Crystal; Symmetry; experiment; Theory; Volume [Å³ per atom]
Li₂RuO₃ (lithium ruthenate); P2₁/m; -; r²SCAN; 8.7
PuBr2Cl2; Cmmm; -; r²SCAN+D4; 32.2
Zr5CuBi3; P63/mcm; volume = 22.81 Å³/atom (293 K, diffraction); r²SCAN; 21.9
spinel zinc indate; Fd3̄m; -; r²SCANh; 12.6
MgCd₂Te₃; Cc; -; r²SCAN; 34.7
Mn₆SiB₂; Immm; -; r²SCAN; 10.5
SnTe (tin(II) telluride); Pnma; SnTe (Fm-3m): volume = 31.55 Å³/atom (diffraction); r²SCAN+rVV10; 32.2
hP12-WB2; P63/mmc; volume = 8.91 Å³/atom (diffraction); r²SCAN; 9.1
ZrTi2C3; P-3m1; -; r²SCAN; 11.1
Li₂SnF₆ (lithium hexafluorostannate); P3̄1m; -; r²SCAN; 10.6
CsSc₅Se₈; C2/m; -; r²SCAN; 26.2
Hg₃BeS₄; I4̄2m; -; r²SCAN+rVV10; 22.1
TiGa₆; I4/mmm; -; r²SCAN; 16.6
Rb3AuSn4; Pmmn; -; HSEsol; 38.3
Y₅Al₃C₄; P4/mbm; -; r²SCAN; 17.4
FeTiO₃ (iron(II) titanate); P1̄; FeTiO3 (R-3): volume = 10.53 Å³/atom (diffraction); r²SCAN+U; 10.6
Ca2MnF6; P-3m1; -; r²SCAN+U; 12.8
Cr₃MnAl₂; P4mm; -; r²SCAN; 13.7
Ta3Mn7FeAl; P3m1; -; r²SCAN; 13.6
AgMnAs₂O₇; C2; -; r²SCAN+U; 12.6
Ti₂CrPd; Fm3̄m; -; r²SCAN; 14.5
Si₂(CN₂)N₂; Aea2; -; r²SCAN+rVV10; 13.1
Nb3MoSe8; Pm; -; rev-vdW-DF2; 21.3
NaYBeF₆; P2₁/m; -; r²SCAN; 12.3